Simulation summary

Calculations on BaCs2Cl2Br2 (I4/mmm, no. 139) with SevenNet-0 (machine-learned potential) yield a cell volume per atom of 47.6 Å3/atom.
Experimentally, Ga2TeSe2 (I41md) has a volume of 28.26 Å³/atom (diffraction). With rVV10, we obtain for Ga2TeSe2 (Cm) a cell volume per atom of 28.0 Å3/atom.
Calculations on ZnPdY4 (P4/mmm, no. 123) with SevenNet-0 (machine-learned potential) yield a cell volume per atom of 26.1 Å3/atom.
Calculations on Ga4Pt3Ca (P4/mmm, no. 123) with PBEsol yield a cell volume per atom of 18.2 Å3/atom.
With PBEsol, we obtain for Hg2Ge2P3As (C2, no. 5) a cell volume per atom of 22.8 Å3/atom.
When unstrained NiTa2 (I4/mcm) is measured, the volume is 15.55 Å³/atom (diffraction). With r2SCAN, we obtain for CuAl2-type NiTa2 (I4/mcm, no. 140) (+1.5% biaxial strain in the (001) plane) a cell volume per atom of 15.8 Å3/atom.
With PBEsol, we obtain for Zn3S2Se (Immm) a cell volume per atom of 16.6 Å3/atom.
With PET-OMat-S (machine-learned potential), we obtain for PtCuSrGe2 (I-4m2, no. 119) a cell volume per atom of 19.8 Å3/atom.
Calculations on ZnCu2Au (I4/mmm, no. 139) with PBEsol yield a cell volume per atom of 13.3 Å3/atom.
Calculations on Si3C2Ge (Cm, no. 8) with PBEsol yield a cell volume per atom of 13.7 Å3/atom.
Experimentally, Sc2O3 (Ia-3) has a volume of 11.89 Å³/atom (296 K, diffraction). Calculations on Sc2O3 (R-3, no. 148) with r2SCAN yield a cell volume per atom of 12.3 Å3/atom.
Calculations on Zn2Au2Cs2Te3Se (Cm, no. 8) with HSE06 yield a cell volume per atom of 34.6 Å3/atom.
With MS1, we obtain for RhHfLiGe (F-43m, no. 216) a cell volume per atom of 14.5 Å3/atom.
With r2SCAN, we obtain for SrZnSi (I41md) a cell volume per atom of 23.6 Å3/atom.
Calculations on In4TaHf (P4/mmm, no. 123) (-2% biaxial strain in the (001) plane) with rev-vdW-DF2 yield a cell volume per atom of 21.9 Å3/atom.
Calculations on Sn4Ag3 (R-3m, no. 166) with WC yield a cell volume per atom of 23.8 Å3/atom.
Calculations on Ga3Fe2 (P-3m1, no. 164) with PET-OMat-S (machine-learned potential) yield a cell volume per atom of 14.9 Å3/atom.
Calculations on WNb2Mo5 (I4/mmm) with WC yield a cell volume per atom of 16.0 Å3/atom.
With HSE06, we obtain for PtNiBr6 (R-3, no. 148) (remark: not the ground state) a cell volume per atom of 25.2 Å3/atom.
With HSE06, we obtain for Mg3BaO4 (Cmmm, no. 65) a cell volume per atom of 12.3 Å3/atom.
Calculations on Au3Ca2Sr (P4/mmm, no. 123) with PBEsol yield a cell volume per atom of 23.9 Å3/atom.
With SevenNet-0+D3(BJ) (machine-learned potential), we obtain for In2Ga2Se3Te (Cm) a cell volume per atom of 28.5 Å3/atom.
With PBEsol+D3(BJ), we obtain for IrSr2H5 (I4mm, no. 107) (+3.6% uniaxial strain along [001]) a cell volume per atom of 13.1 Å3/atom.
With r2SCAN, we obtain for BiSn6Au3Sb2 (C2/m, no. 12) a cell volume per atom of 26.1 Å3/atom.
Calculations on SrHOI (P6_3mc, no. 186) with r2SCAN yield a cell volume per atom of 22.8 Å3/atom.
With LDA, we obtain for PtCoCa8 (Fm-3m, no. 225) a cell volume per atom of 31.8 Å3/atom.
Measurements on Rh3Zr (Pm-3m) find a volume of 14.68 Å³/atom (diffraction). With PET-OMAD-S (machine-learned potential), we obtain for L12 Rh3Zr a cell volume per atom of 14.8 Å3/atom.
Calculations on PbHgS (P3m1, no. 156) with SCAN+rVV10 yield a cell volume per atom of 28.0 Å3/atom.
With r2SCAN-L, we obtain for Ba2Sb (Fm-3m, no. 225) a cell volume per atom of 46.3 Å3/atom.
With PBEsol, we obtain for Zr2N2O (C2/m, no. 12) a cell volume per atom of 14.4 Å3/atom.
Calculations on NiGaSn (F-43m) with r2SCAN yield a cell volume per atom of 17.2 Å3/atom.
With r2SCAN, we obtain for Al9Ti2Y (P-3m1, no. 164) a cell volume per atom of 16.6 Å3/atom.